First-principles data

| Formula | Space group | Method | Remark | Formation energy [eV atom⁻¹] | lab value |
|---|---|---|---|---|---|
| Al3Ir | P63/mmc | DFT (PBEsol) | - | -0.65 | - |
| AgBaSb | I41md | GAM | doubtful: it includes the strain energy of another functional's geometry | -0.44 | - |
| AuLiS2 | C2/m | rev-vdW-DF2 | doubtful: it includes the strain energy of another functional's geometry | -0.60 | - |
| Ba2CaB2S6 | C2/m | DFT (PBEsol) | - | -1.42 | - |
| ScSb | P63/mmc | OFR2 | doubtful: it includes the strain energy of another functional's geometry | -1.05 | ScSb (Fm-3m): formation enthalpy -224 kJ/mol, or -1.161 eV/atom (298 K, direct synthesis calorimetry) |
| Hg3CdS2TeSe | Imm2 | N12 | - | -0.19 | - |
| Bi3Tl4Na4Cs4Sb | R3m | PET-MAD-S 1.6 (machine-learned potential) | - | -0.40 | - |
| Y5Bi4S | I4/m | PET-OMat-S (machine-learned potential) | - | -1.06 | - |
| GaPt2La2Ge5 | Amm2 | WC | doubtful: it includes the strain energy of another functional's geometry | -0.78 | - |
| LuSc5IrO12 | P1 | r2SCAN meta-GGA | - | -3.21 | - |
| SnCuYS3 | Ama2 | SOGGA11 | doubtful: it includes the strain energy of another functional's geometry | -1.01 | - |
| Sc3As2Se | C2/c | PET-OMat-S (machine-learned potential) | - | -1.50 | - |